Calculations on AlSeCl (Pca2₁) with r2SCAN+rVV10 yield a net magnetization of 0.00 Bohr magnetons per atom.

Calculations on Hf₄NiPt (P4/nbm) with PBE yield an incompressibility of 143 GPa.

With r²SCAN, we obtain for NbMo₂Al (P4₂/mmc) a ΔE_f of -0.26 eV per atom.

With r²SCAN, we obtain for Hf₂IrGe (Cmc2₁) a cell volume per atom of 18.4 Å3/atom.

Calculations on MgZnBe₂Se₄ (I4̄2m) with r2SCANh yield a cell volume per atom of 20.7 Å3/atom.

Calculations on BeB7 (Cm) (compare: mixture) with BEEF-vdW yield a BEEF-vdW formation energy of -0.081 eV per atom, a Bayesian error estimate for the energy of formation (BEEF-vdW) of 0.027 eV per atom, a spread in the energy relative to the mixture of competing phases of 12 meV per atom and a fraction of the ensemble in which it is lower in energy than the mixture of competing phases of 100 %.

Calculations on CdGaAlTe₄ (Pc) with HSE06 yield a calculated smallest direct gap of 2.36 eV.

With r²SCAN, we obtain for TlCa₂LuO₅ (Cmc2₁) (no spin) a calculated smallest direct gap of 2.01 eV.

With r2SCAN, of the electrons alone, at long wavelengths, we obtain for Cs₂KP (P6₃/mmc) a n of 2.570 and a n_max − n_min of 0.029.

Calculations on Tl₃(BF₄)F₂ (P4̄2₁m) with r²SCAN yield a ρ of 6.20 g/cm³ and a cohesive energy E_c of 4.11 eV per atom.

With r2SCAN+rVV10, we obtain for KTlTe₂ (I222) a net magnetization of 0.00 Bohr magnetons per atom.

Calculations on VO₂ (vanadium dioxide) (Cmcm) with r2SCAN+U yield a ΔE_f of -2.33 eV per atom. Experimentally, V2O4 (P21/c) has a formation enthalpy of -342 kcal/mol (298 K).

Calculations on CuTeSBr (P2₁/c) with r2SCAN+rVV10 yield a ρ of 4.90 g/cm³, an E_compound − E_competing phases of 17 meV per atom and a cohesive energy E_c of 3.06 eV per atom.

With GW (G0W0@r2SCAN), we obtain for Ba₃O(CO₄) (C2/c) a calculated E_g of 5.84 eV.

With r²SCAN, we obtain for Li₃Y₂Ni₂Sb₃ (P3m1) a ΔE_f of -0.80 eV per atom.

With r²SCAN, we obtain for ScMn₂Ga₃ (P4/mmm) an incompressibility of 84 GPa.

With r2SCAN+rVV10, we obtain for 2H-molybdenum diselenide (P6₃/mmc) a calculated smallest direct gap of 1.49 eV. As measured, it has a smallest direct gap of 1.47 eV (single crystal, optical absorption).

With r²SCAN, we obtain for SrBeSi (P6₃/mmc) a ρ of 3.19 g/cm³, a cohesive energy E_c of 3.75 eV per atom and a N(E_F) of 0.22 per eV per atom.

With r²SCAN, we obtain for scheelite-type calcium molybdate a ρ of 4.27 g/cm³, an E_compound − E_competing phases of -186 meV per atom and a cohesive energy E_c of 5.93 eV per atom. In the lab, it shows a density of 4.255 g/cm³ (tetragonal, X-ray density).

With r2SCAN+rVV10, we obtain for YOI (yttrium oxyiodide) (P4/nmm) a net magnetization of 0.00 Bohr magnetons per atom.

Calculations on TlGa3P4 (P-43m) with r2SCAN+rVV10 yield a ρ of 5.16 g/cm³ and a cohesive energy E_c of 3.52 eV per atom.

With PBE, we obtain for K₂Cr₂S₅ (Fdd2) a calculated smallest direct gap of 0.26 eV.

With HSE06, we obtain for Ba₅Se₄ (I4/m) a calculated E_g of 0.00 eV.

With PBE, we obtain for LuSbO₃ (R3̄) a cell volume per atom of 20.9 Å3/atom.

Calculations on NaCl-type barium monoxide with HSE06's gap, shifted by Allen-Heine-Cardona theory (PBEsol) and a learned potential's expansion (of a structure that only it relaxed) yield a calculated forbidden energy gap at a temperature of 300 K of 3.12 eV. As measured, it has a band gap of 4.0 eV (rocksalt).

With r²SCAN, we obtain for CdIr₂Se₄ (Fd3̄m) (no spin) a cell volume per atom of 22.1 Å3/atom.

With HSE06, we obtain for LuAgHgF6 (P-6) a cell volume per atom of 12.9 Å3/atom.

Calculations on α-platinum(IV) oxide (P3̄m1) with r2SCAN+rVV10 yield a calculated smallest direct gap of 2.32 eV.

With r2SCAN+rVV10, we obtain for UPdPt2 (P4/mmm) a highest magnetic moment on any atom of 2.03 μ_B, a μ_0M_s of 0.37 T, a magnitude of the spin polarization at the Fermi level of 92 % and an E(lowest non-FM order) − E(FM) of 26 meV per magnetic atom.

Calculations on TmScF₆ (P6̄) with r²SCAN (remark: 4f levels left out) yield a calculated E_g of 7.12 eV.

With r²SCAN, we obtain for CrBeB (Pnma) (no spin) a ρ of 5.04 g/cm³, a cohesive energy E_c of 4.79 eV per atom and a N(E_F) of 0.48 per eV per atom.

With r2SCAN+rVV10, we obtain for CaMn₂N₂ (P3̄m1) a net magnetization of 0.00 Bohr magnetons per atom.